With PET-MAD-S 1.6 (machine-learned potential), we obtain for HfN in P6_3/mmc, hexagonal (+0.8% uniaxial strain along [0001]) a V/N of 12 A^3/atom. When unstrained HfN (Fm-3m) is measured, the volume is 11.53 Å³/atom (diffraction).

Calculations on BN in Fmm2, orthorhombic (-3% uniaxial strain along [001]) with rev-vdW-DF2 yield a maximum first-shell N–neighbour separation r_max of 1.441 Å and a mean ε_trans of 0.038 %.

With GGA-PBE, we obtain for PbHgSTe in P4/mmm, tetragonal (at 1.5 GPa) a unit-cell parameter a of 4.162 Å, a cell length c of 6.415 Å, a density ρ of 8.480 g cm⁻³, a mean nearest-neighbour distance of 2.943 Å and an average distance from the Pb site to its 6 nearest neighbors of 3.031 Å.

With GGA-PBE, we obtain for 2H-SiC (started as wurtzite) (remark: doubtful: it includes the strain energy of another functional's geometry) a total-energy difference E − E_P3m1 of 3.08 meV atom⁻¹.

Calculations on VTe in Cmcm, orthorhombic (on the lattice of VSe) with GGA-PBEsol yield an electronic density of states near the Fermi level (within about 0.4 eV) of 0.875 states/eV per atom and a maximum site-projected spin moment of 1.407 μ_B.

With SevenNet-l3i5 (machine-learned potential), we obtain for HfNbAlC in P3m1 a bulk modulus B_0 of 149 GPa.

With WC, we obtain for TiSi5N8 in F-43m a calculated VBM–CBM gap of 3.1 eV.

Calculations on Nb3Zr2C2N3 in Cm, monoclinic (+1.5% uniaxial strain along [100]) with GGA-PBEsol yield a V/N of 11 A^3/atom.